Simulation summary

formula; symmetry; theory; remark; formation energy from the elements [eV/atom]; lab value
monoclinic Sn4Ge6S2Te5Se3; Pm, #6; PBEsol; -; -0.23; -
rhombohedral SrBi2ZrO6; R3, #146; WC; doubtful: it includes the strain energy of another functional's geometry; -2.24; -
monoclinic ordered Sc2Te1.5Se1.5; C2, #5; PBEsol; -; -1.40; -
monoclinic Cd3HgGe2Te8; C2, #5; PBEsol; -; -0.16; -
monoclinic Ca3La6B2CSn3; C2/m, #12; PET-OMAD-S (machine-learned potential); -; -0.36; -
monoclinic CdMgZn4Te6; Cm, #8; r²SCAN; -; -0.63; -
In3GaAl8As12; Cm; SCAN; doubtful: it includes the strain energy of another functional's geometry; -0.51; -
monoclinic CaLa2Ni4Ga2; C2/m, #12; r²SCAN; -; -0.45; -
orthorhombic RuSbP; Pmn2_1, #31; r²SCAN; doubtful: it includes the strain energy of another functional's geometry; -0.42; -
hexagonal Mn3Co2Ge3; P6_3/mcm, #193; MACE-MPA-0 (machine-learned potential); -; -0.18; -
trigonal ordered Ga0.75Al0.25Se; P3m1, #156; LDA; doubtful: it includes the strain energy of another functional's geometry; -0.58; -
orthorhombic ScFeCo2Sb2; Pmn2_1, #31; PBEsol; -; -0.36; -
ZrSiO4; Pmn21; MS2; doubtful: it includes the strain energy of another functional's geometry; -2.77; ZrSiO4 (I41/amd): formation enthalpy = -2035 kJ/mol, or -3.516 eV/atom (powder, 298 K, oxide melt solution calorimetry)
tetragonal Hf5BN4; I4/m, #87; SCAN+rVV10; doubtful: it includes the strain energy of another functional's geometry; -1.81; -
monoclinic AlIn3AsSb3; Cm, #8; MACE-MPA-0 (machine-learned potential); -; -0.16; -
hexagonal ZrPdSi; P-62m, #189; MS1; doubtful: it includes the strain energy of another functional's geometry; -0.98; -
orthorhombic Mg2La2BiSbO; Cmcm, #63; PBEsol; -; -1.33; -
tetragonal ordered Hg0.5Zn0.5S; I-42d, #122; PBEsol; -; -0.49; -
tetragonal K2MnI5; I4mm, #107; r2SCAN+rVV10; -; -1.34; -
Ba2Zn2Al; C2/m; r²SCAN; -; -0.20; -
trigonal TiTa2Mo6; P-31m, #162; r²SCAN; -; -0.11; -
monoclinic Au2Ag7Ga2; C2/m, #12; PBEsol; -; -0.04; -
monoclinic Mn2Fe4PdPtCo4; C2/m, #12; MACE-MPA-0 (machine-learned potential); -; -0.05; -
monoclinic MgAgInSe3; Cm, #8; PET-OMat-S (machine-learned potential); -; -0.69; -